Calculated properties

At the MACE-MPA-0 (machine-learned potential) level, cubic SbRb$_{3}$ (Fm$\bar{3}$m, no. 225) shows a formation energy per atom of -0.3 eV per atom.
At the SevenNet-l3i5 (machine-learned potential) level, LaTi2BiO6 (R32) (+1.6% biaxial strain in the (0001) plane) shows an average volume per atom of 13 Å³/atom.
According to r2SCAN, ordered Sn$_{0.125}$Si$_{0.875}$ (Pm, no. 6) (under biaxial strain of +1.5% in the (100) plane) (remark: without LO-TO splitting) has a highest Γ-point phonon frequency of 492 cm-1.
According to PET-OMat-S (machine-learned potential), Ti$_{2}$NiMnO$_{6}$ (R3, no. 146) (remark: not the ground state) has an average volume per atom of 11 Å³/atom.
According to MACE-MPA-0 (machine-learned potential), ordered Si$_{0.5}$Sn$_{0.5}$ (P3m1, no. 156) (under biaxial strain of +2% in the (11$\bar{2}$0) plane) has an average volume per atom of 28 Å³/atom.
At the PBEsol level, GaIn$_{2}$P$_{3}$ (Imm2, no. 44) (+1.6% axial strain in the [010] direction) shows a harmonic mean of the directional hole effective masses of 0.144 mₑ, a strain energy E$_{s}$ of 1.832 meV atom⁻¹ and a uniaxial normal stress (compression negative) of 1.584 GPa.
At the PET-OMAD-S (machine-learned potential) level, ZnHf$_{4}$Si (I422, no. 97) (-2% axial strain in the [110] direction) shows a strain energy E$_{s}$ of 3.127 meV atom⁻¹ and a uniaxial normal stress (compression negative) of -2.727 GPa.
According to PBEsol, Ba3ZrTi2O9 (P4/mmm) (+3% biaxial strain in the (100) plane) has a mean in-plane normal stress in the tension-positive convention of 9.149 GPa.
According to revPBE, B6N5P (R3) (-1.2% biaxial strain in the (0001) plane) has a calculated direct band gap of 3.867 eV.
At the PBE level, ZrSi$_{3}$O$_{8}$ (P3m1, no. 156) shows a calculated VBM–CBM gap of 4.5 eV.
According to PBE, a sheet of WMoO6 (+1.5% biaxial strain in its plane) (remark: doubtful) has an IP of 8.8 eV.
According to r2SCAN, SiGe7 (Cm) (at 1 GPa) has an average volume per atom of 22 Å³/atom.
At the MACE-MPA-0 (machine-learned potential) level, platinum dialuminide (PtAl$_{2}$) (P4/mmm, no. 123) (remark: doubtful: it relaxed to a cell whose proportions differ from the given one's by over 8%; without LO-TO splitting) shows a highest Γ-point phonon frequency of 336 cm-1.
According to PBEsol, Rh$_{3}$Mo$_{2}$ (P$\bar{3}$m1, no. 164) (15 GPa) has an a of 2.671 Å, a lattice constant c of 22.11 Å, a ρ of 12.17 g/cm3, a mean nearest-neighbour distance of 2.630 Å, a shortest bond length from Mo to its first coordination sphere of 2.614 Å and a maximum first-shell Mo–neighbour separation r$_{max}$ of 2.851 Å.
According to PBEsol, Cu$_{3}$Mn$_{5}$ (I4/mmm, no. 139) (remark: not the ground state; doubtful) has a DOS within ~0.2 eV of E$_{F}$ of 1.082 states/eV per atom, a spin polarization P close to the Fermi level of 14.00 % and a largest local magnetic moment (spin contribution) of 2.293 μB.
According to PBE, Al$_{4}$Cu$_{3}$Co (P3m1, no. 156) has an average volume per atom of 14 Å³/atom.
According to PET-OMAD-S+D3(BJ) (machine-learned potential), a 2D sheet of Hf$_{3}$S$_{5}$Se (remark: without LO-TO splitting) has a highest Γ-point phonon frequency of 317 cm-1.
According to rSCAN, Ge2SnTiO6 (P4/mmm) has a calculated VBM–CBM gap of 1.9 eV.
According to r2SCAN, manganese(IV) oxide (MnO$_{2}$) (P4$_{2}$nm, no. 102) (+1% axial strain in the [110] direction) has a CBM effective mass of 1.29 mₑ.
At the HSE06@PBE level, Pb$_{3}$SeTe$_{2}$ (P$\bar{3}$m1, no. 164) (3 GPa) shows a calculated VBM–CBM gap of 0.8 eV.
At the GW (G0W0 from LDA) level, ordered W$_{0.5}$Mo$_{0.5}$S$_{0.5}$Se$_{1.5}$ (P3m1, no. 156) (-1% axial strain in the [11$\bar{2}$0] direction) (remark: doubtful) shows a calculated VBM–CBM gap of 1.1 eV.
At the rigid-ion Morse (force field) level, Mg2Zn3O5 (Imm2) shows a minimum optical phonon frequency ω$_{min}$ at the Γ point (imaginary modes negative) of 79.45 cm-1.
At the Buckingham (force field) level, titanium(IV) oxide (TiO$_{2}$) (P3$_{1}$21, no. 152) (+0.75% axial strain in the [0001] direction) shows a strain energy E$_{s}$ of 0.086 meV atom⁻¹ and a uniaxial normal stress (compression negative) of 0.175 GPa.
According to PBEsol, Ti$_{2}$HfN$_{3}$ (P$\bar{3}$m1, no. 164) has an average volume per atom of 10 Å³/atom.
At the LDA level, WSnS$_{2}$Se$_{2}$ (P2/m, no. 10) (remark: doubtful: it includes the strain energy of another functional's geometry) shows a formation energy per atom of -0.4 eV per atom.
At the r2SCAN level, MnFe2Al (I4/mmm) (at 6 GPa) shows a net magnetization of 0.0 μB/atom. In experiments on MnFe2Al (Fm-3m) at ambient pressure, the saturation moment per atom is 0.295 μB (spontaneous magnetisation).
At the PBE level, CsCl-type ruthenium monoaluminide (-1.2% axial strain in the [001] direction) shows an average volume per atom of 13 Å³/atom. Experimentally, unstrained RuAl (Pm-3m) has a volume of 13.39 Å³/atom (diffraction).
According to PET-OMAD-S (machine-learned potential), Pb$_{7}$C$_{4}$Ge$_{3}$ (R3m, no. 160) (3 GPa) has an average volume per atom of 22 Å³/atom.
At the PW91 level, Y$_{5}$GaN$_{6}$ (P$\bar{6}$m2, no. 187) shows a CBM effective mass of 0.36 mₑ.
According to r2SCAN, Sn3Si3N8 (P-6) has an average volume per atom of 13 Å³/atom.
According to SevenNet-0 (machine-learned potential), InBSF$_{4}$ (F$\bar{4}$3m, no. 216) has an average volume per atom of 14 Å³/atom.
At the PET-OMAD-S (machine-learned potential) level, Pd$_{2}$Hf (I4/mmm, no. 139) (remark: without LO-TO splitting) shows a highest Γ-point phonon frequency of 188 cm-1.